Computed values

| Crystal | Space group | Case | Theory | Result | experimental value |
|---|---|---|---|---|---|
| KNaPb7 | P3m1 | - | DFT-PBE | unit cell dimension a 6.855 Å; lattice parameter c 7.937 Å; volumetric mass density 7.777 g cm⁻³; average nearest-neighbor distance 3.414 Å | - |
| MnBiSbTe₄ | - | isolated sheet | DFT-PBEsol | largest atomic spin magnetic moment 4.084 Bohr magnetons | - |
| Ag₆InSn | P4/mmm | +2% biaxial strain parallel to (001) | PET-OMat-S (machine-learned potential) | energy difference ΔE with respect to the unstrained lattice 0.908 meV/atom; average in-plane normal stress (+ tensile, − compressive) 0.396 GPa | - |
| ZrCuAl₄ | Cmme | - | DFT-PBEsol | calculated bandgap 0.00 eV | - |
| Cu₄ClI₃ | Cm | applied [001]–[010] shear of +3.6% | DFT-PBEsol | average nearest-neighbor distance 2.444 Å; minimum first-shell coordination distance d_min of Cl 2.329 Å; d_max from Cl to its first coordination shell 2.421 Å | - |
| Ga₄Al₂P₃Sb₃ | Pmm2 | - | DFT-PBE | atomic volume 25.1 Å³ per atom | - |
| CuSbPBr | P3m1 | - | r2SCANh | calculated bandgap 0.58 eV | - |
| Cu₂GaVSe₄ | I-4 | fixed Cu₂GaAlSe₄ cell | DFT-PBEsol | largest atomic spin magnetic moment 1.844 Bohr magnetons | - |
| Ag2S | Cmcm | -2.4% biaxial strain in the (001) plane | PET-MAD-S 1.6 (machine-learned potential) | atomic volume 20.1 Å³ per atom | unstrained Ag2S (P21/c): volume = 18.95 Å³/atom (diffraction) |
| Sr2InSbN4 | C2/m | -1.5% biaxial strain in the (001) plane | DFT-PBE | d_max from In to its first coordination shell 2.431 Å; strain perpendicular to the (001) plane 1.189 % | - |
| GaAlN2 | Pmn21 | +1.6% biaxial strain in the (001) plane, other dimensions held | HSE06@PBE | calculated minimum vertical band gap 3.809 eV | - |
| zirconium titanate (ZrTiO₄) | Cmmm | - | DFT-PBE | min. optical phonon freq. at Γ (imag. as negative) -210.5 cm-1 | - |